DFT results

YScGe2 (space group Pmc21, No. 26); r²SCAN; lattice parameter a: 3.849 Å; unit-cell edge length b: 5.618 Å; c: 7.753 Å; density: 5.529 g/cc; average nearest-neighbour interatomic distance: 2.739 Å; closest atom–atom distance: 2.609 Å
PtAgCu2 (space group I4/mmm, No. 139); r²SCAN; lattice parameter a: 4.051 Å; c: 6.739 Å; density: 12.92 g/cc; average nearest-neighbour interatomic distance: 2.635 Å; closest atom–atom distance: 2.635 Å
AuInSn (space group F-43m, No. 216), zinc at the indium position (ZnIn), 1 in every 8 substituted; r²SCAN; lattice parameter a: 6.591 Å; average of the 4 shortest interatomic distances from the doping site: 2.774 Å; ΔV/V (per-atom volumes): -1.817 %
BeZn3Te4 (space group P-43m), Ga substituting for Zn, 1 in 12; r²SCAN; lattice parameter a: 6.026 Å; average of the 4 shortest interatomic distances from the doping site: 2.769 Å; ΔV/V (per-atom volumes): 1.284 %
Sn4S5SeTe2 (space group Pm, No. 6), bromine at the sulfur position (BrS) (site 5 of 5), 1 in every 10 substituted; r2SCAN+D3(BJ); lattice parameter a: 6.616 Å; unit-cell edge length b: 3.826 Å; c: 12.46 Å; average of the 3 shortest interatomic distances from the doping site: 2.914 Å; ΔV/V (per-atom volumes): 2.472 %
silicon(IV) oxide (SiO2) (space group Ibam, No. 72), gallium at the silicon position (GaSi) (site 1 of 2), 1 in every 18 substituted; r²SCAN; lattice parameter a: 4.863 Å; unit-cell edge length b: 10.85 Å; c: 8.942 Å; average of the 4 shortest interatomic distances from the doping site: 1.800 Å; ΔV/V (per-atom volumes): 1.224 %
LaZrSi (space group P4/nmm, No. 129), tantalum at the zirconium position (TaZr), 1 in every 8 substituted; r²SCAN; lattice parameter a: 4.297 Å; c: 8.051 Å; average of the 8 shortest interatomic distances from the doping site: 2.872 Å; ΔV/V (per-atom volumes): -1.365 %
Sr2Rh3PtGa4 (space group P-4m2, No. 115); r²SCAN; lattice parameter a: 4.304 Å; c: 10.29 Å
Ta2AgF12 (space group P-1, No. 2); r2SCAN+D3(BJ); lattice parameter a: 4.993 Å; unit-cell edge length b: 5.446 Å; c: 8.834 Å; density: 5.486 g/cc; average nearest-neighbour interatomic distance: 1.925 Å; average nearest-neighbor distance around Ta (CN = 6): 1.922 Å [experiment: a = 9.044, b = 5.596, c = 5.198 Å (diffraction, on the paper's own axes)]
iron disilicide (FeSi2) (space group P4/mmm, No. 123), manganese at the silicon position (MnSi), 1 in every 16 substituted; r²SCAN; lattice parameter a: 2.681 Å; c: 5.167 Å; average of the 5 shortest interatomic distances from the doping site: 2.480 Å; ΔV/V (per-atom volumes): 1.234 %
Mg2VO4 (space group Fd-3m, No. 227), chlorine at the oxygen position (Cl_O), 1 in every 16 substituted; GGA-PBEsol; lattice parameter a: 8.447 Å; mean separation between the doped site and its nearest neighbour (NN): 2.268 Å; ΔV/V (per-atom volumes): 4.354 %
Pt9AuCu2 (space group P4/mmm); r²SCAN; lattice parameter a: 3.899 Å; c: 11.74 Å
RbCdGeAs2 (space group P-1, No. 2); r²SCAN; lattice parameter a: 8.390 Å; unit-cell edge length b: 8.546 Å; c: 8.799 Å [experiment: a = 8.269, b = 8.452, c = 8.735 Å (single crystal, 173 K, single-crystal X-ray diffraction, on the paper's own axes)]
Be2HgZnTe4 (space group P3m1, No. 156); HSE06; lattice parameter a: 4.208 Å; c: 14.10 Å; density: 6.101 g/cc; average nearest-neighbour interatomic distance: 2.541 Å; closest atom–atom distance: 2.435 Å
Co4Al (space group C2/m, No. 12); GGA-PBEsol; lattice parameter a: 4.393 Å; unit-cell edge length b: 2.537 Å; c: 9.950 Å; density: 7.956 g/cc; average nearest-neighbour interatomic distance: 2.430 Å; average nearest-neighbor distance around Co (CN = 12): 2.490 Å
LaGa6Al (space group P4/mmm, No. 123), nickel at the aluminum position (NiAl), 1 in every 4 substituted; r²SCAN; lattice parameter a: 4.569 Å; c: 7.472 Å; average of the 8 shortest interatomic distances from the doping site: 2.474 Å; ΔV/V (per-atom volumes): -2.344 %